First-principles data

TASK predicts that Ge substituting for W in scheelite-type BaWO4 (I41/a) (1 in 4) has a total magnetic moment per cell of 1.998 μ_B and a maximum local spin moment of 0.575 μ_B.
r2SCAN gives La$_{2}$Pt$_{3}$InGe$_{4}$ (P-4m2) a density of states N(E) averaged over approximately E$_{F}$ ± 0.4 eV of 0.319 states/eV per atom.
HSE06 predicts that W$_{3}$TaMo$_{2}$Al$_{2}$ (Pmm2) has a calculated band gap E$_{g}$ of 0.00 eV.
r2SCAN+D3(BJ)-ATM gives a substitutional Sb impurity at the Zr site (Sb$_{Zr}$) in monoclinic ZrO$_{2}$ (1 in 16) a ΔE$_{sub}$ of 8.06 eV.
PBEsol gives a substitutional Y impurity at the La site (Y$_{La}$) (next to 4 Ag, 6 La and 4 Mg) in Mg$_{2}$La$_{3}$Ag (C2/m) (1 in 12) a density of states N(E) averaged over approximately E$_{F}$ ± 0.4 eV of 1.016 states/eV per atom.
TASK predicts that IrSiTe (P2$_{1}$/c) has a direction-averaged hole mass m$_{h}$ (harmonic mean) of 0.336 m_0.
r2SCAN gives a substitutional Cd impurity at the Sb site (Cd$_{Sb}$) in TiPd$_{5}$Sb (P4/mmm) (1 in 4) a ΔE$_{sub}$ of -0.10 eV.
HISS gives a two-dimensional structure of InBiS an EA of 3.14 eV.
LDA predicts that a two-dimensional structure of Pt$_{3}$TeS$_{5}$ (remark: doubtful) has a VBM depth below vacuum of 5.57 eV.
HSE06 gives the (100) surface of MgSnN2 (Pna21) (14.8 Å film) a calculated band gap E$_{g}$ of 1.29 eV. Experiment gives bulk MgSnN2 (alloy, Fm-3m) a band gap of 2.3 eV.
HSE06 gives Zn$_{7}$S$_{4}$Se$_{3}$ (R3m) a calculated maximum gap around the Fermi energy of 2.599 eV and a calculated HOMO-LUMO energy gap ΔE$_{HL}$ of 2.599 eV.
r2SCAN+SOC predicts that Y$_{2}$PtTe (R3m) (remark: doubtful: it includes the strain energy of another functional's geometry) has an enthalpy of formation of -1.43 eV atom⁻¹.